Computed values

PET-MAD-S 1.6 (machine-learned potential) predicts that tetragonal ZrO2 (biaxially strained by -2% in the (100) plane) has an energy relative to the unstrained cell of 8.823 meV/atom and a mean in-plane stress, positive in tension of -6.511 GPa. PET-OMAD-S+D3(BJ) (machine-learned potential) gives KLiBe2Sb2 (space group P-3m1) a volume of 20 Å³/atom. r²SCAN predicts that Na3InI2Cl4 (space group P-1) (biaxially strained by +3% in the (001) plane) has a volume of 31 Å³/atom. r2SCAN+D3(BJ) predicts that rhombohedral WS2 (under +4.5% shear between [1-100] and [11-20]) has an energy relative to the unstrained cell of 11.24 meV/atom and a shear stress of 4.445 GPa. GGA-PBEsol predicts that HfMoB2 (space group Amm2) (using the TaMoB2 cell parameters) has an electron-phonon coupling constant λ of 0.117 and an electrons' mean free path at 300 K of 26.23 nm. r²SCAN gives InGa3AlSb5 (space group Imm2) a hole mass (harmonic mean over directions) of 0.077 m_e. HSE06 gives KZn2BO3Cl2 (space group R32) a theoretical smallest direct gap of 5.974 eV. LDA gives Sr2ZnCd3Sn2Si2 (space group C2) (using the Sr2ZnCd3Ge2Si2 cell parameters) a density of states within about 0.2 eV of the Fermi level of 0.234 states/eV per atom. GGA-PBEsol predicts that MgGaAlSeSTe2 (space group P1) has a static dielectric constant of 10. r²SCAN gives MnPt8 (space group I4/mmm) (under +6.75% shear between [100] and [001]) a mean distance to the nearest neighbour of 2.692 Å, a shortest distance from Pt to its first shell of neighbours of 2.684 Å and a longest distance from Pt to its first shell of neighbours of 2.900 Å. HSE06 gives Ca6InGaO2 (space group Fm-3m) (remark: doubtful: the cell and its end members may not have kept one structure) an energy of mixing from Ca3InO and Ca3GaO in the Pm-3m structure of 2.335 meV/atom. GGA-PBEsol predicts that V2Al3 (space group C2/m) has a volume of 14 Å³/atom. LDA predicts that VO (space group P4/nmm) (under +2.25% shear between [100] and [001]) has a lowest optical phonon at the zone centre (negative if imaginary) of 146.8 cm⁻¹. DD-r2SCANH predicts that YSH (space group P-6m2) (+1.6% (11-20) biaxial strain, out-of-plane dimension fixed) has a theoretical smallest direct gap of 3.296 eV. WC gives Cu3Au3Ga2 (space group Fmmm) a density of states within about 0.4 eV of the Fermi level of 0.319 states/eV per atom. Experiment gives CdTe (wurtzite, P63mc) a band gap of 1.53 eV (nanostructure, micro-photoluminescence). PBEsol+SOC predicts that hexagonal CdTe (biaxially strained by -0.75% in the (11-20) plane) has a theoretical smallest direct gap of 0.303 eV.